DFT results

[DFT-HSE06] LiMgB15C3N12 in P-3: theoretical Eg^dir = 1.72 eV
[DFT-HSE06] Cs4NiPtAs4 in C2/m: theoretical Eg^dir = 1.76 eV, theoretical band gap including spin-orbit coupling = 1.49 eV
[DFT-HSE06] BaMg2Bi2 in P-3m1: theoretical Eg^dir = 1.12 eV, theoretical band gap including spin-orbit coupling = 0.48 eV
[DFT-HSE06] Al4GeO8 in P21/c: theoretical Eg^dir = 5.85 eV, theoretical band gap including spin-orbit coupling = 5.84 eV
[DFT-HSE06] MgF2 in I41/amd: theoretical Eg^dir = 9.86 eV [expt.: MgF2 (P42/mnm): band gap = 12.4 eV (reflectance)]
[DFT-HSE06] CdAl2SiP4 in Pc: theoretical Eg^dir = 2.21 eV, theoretical band gap including spin-orbit coupling = 2.14 eV
[DFT-HSE06] ordered Rb3.5Li0.5Hf11Te24 in P1: theoretical Eg^dir = 0.56 eV
[DFT-HSE06] CsTaWO5F2 in P1: theoretical Eg^dir = 4.24 eV
[DFT-HSE06] CdSiN2 in Pna21: theoretical Eg^dir = 3.39 eV
[DFT-HSE06] ZrSe2 in P-3m1: theoretical Eg^dir = 1.88 eV, theoretical band gap including spin-orbit coupling = 0.95 eV, volumetric mass density = 4.89 g/cm^3, E_hull (compound itself excluded from the hull) = -145 meV/atom [expt.: smallest direct gap = 1.61 eV, band gap = 1.1 eV (1T), density = 5.48 g/cm³ (hexagonal)]
[HSE06+D3] LuYMg2O4F2 in R3m: theoretical Eg^dir = 5.32 eV, volumetric mass density = 5.54 g/cm^3
[DFT-HSE06] Bi3AsSe3 in P21/m: theoretical Eg^dir = 0.71 eV
[DFT-HSE06] BaCaSi in P4/nmm: theoretical Eg^dir = 0.46 eV
[DFT-HSE06] AgRhS2 in R-3m: theoretical Eg^dir = 2.20 eV, theoretical band gap including spin-orbit coupling = 1.68 eV, volumetric mass density = 5.90 g/cm^3, E_hull (compound itself excluded from the hull) = -53 meV/atom
[DFT-HSE06] Zn2BeS3 in Cmc21: theoretical Eg^dir = 4.34 eV
[HSEsol] Ba16CuAl6NbSb8S40 in P1: theoretical Eg^dir = 1.48 eV, theoretical band gap including spin-orbit coupling = 1.47 eV, E_hull (compound itself excluded from the hull) = 22 meV/atom
[DFT-HSE06] Mg3In2AlP3Se2S in Pmn21: theoretical Eg^dir = 2.43 eV
[DFT-HSE06] CaPoO3 in Pna21: theoretical Eg^dir = 4.35 eV
[DFT-HSE06] InAlO3 in Pnma: theoretical Eg^dir = 4.42 eV
[DFT-HSE06] SrBe4O5 in Pnna: theoretical Eg^dir = 6.32 eV
[DFT-HSE06] Lu4Hf3S12 in C2/m: theoretical Eg^dir = 2.80 eV, theoretical band gap including spin-orbit coupling = 2.30 eV
[DFT-HSE06] paracelsian-type SrGa2Si2O8: theoretical Eg^dir = 5.97 eV
[DFT-HSE06] GeAs2Se4 in P42/m: theoretical Eg^dir = 2.51 eV, theoretical band gap including spin-orbit coupling = 2.27 eV
[r²SCANh] spinel Hf3N4: theoretical Eg^dir = 2.08 eV, theoretical band gap including spin-orbit coupling = 1.93 eV, volumetric mass density = 10.65 g/cm^3, E_hull (compound itself excluded from the hull) = 17 meV/atom [expt.: Hf3N4 (I-43d): band gap = 1.8 eV (at an unstated temperature, by x-ray absorption and emission), band gap = 2.05 eV (soft X-ray absorption and emission spectroscopy); Hf3N4 (cubic (c-Hf3N4), I-43d): density = 13.06 g/cm³]
[DFT-HSE06] CuHg2AlTe4 in I-4: theoretical Eg^dir = 1.02 eV, theoretical band gap including spin-orbit coupling = 0.77 eV
[DFT-HSE06] CuGaTeSe in I212121: theoretical Eg^dir = 1.23 eV [expt.: CuGaTeSe (I-42d): band gap = 1.5 eV (film, optical transmittance and reflectance)]
[DFT-HSE06] Sn5O6 in P21/c: theoretical Eg^dir = 2.25 eV
[DFT-HSE06] Al4CO4 in I-4: theoretical Eg^dir = 4.95 eV
[r²SCAN+rVV10] AlSiCN in P3m1: theoretical Eg^dir = 0.83 eV
[DFT-HSE06] BaW2O7 in P-3: theoretical Eg^dir = 3.82 eV
[DFT-HSE06] KCa4P2I3 in R-3m: theoretical Eg^dir = 2.85 eV
[DFT-HSE06] MgBeTe2 in I-42d: theoretical Eg^dir = 2.85 eV, theoretical band gap including spin-orbit coupling = 2.57 eV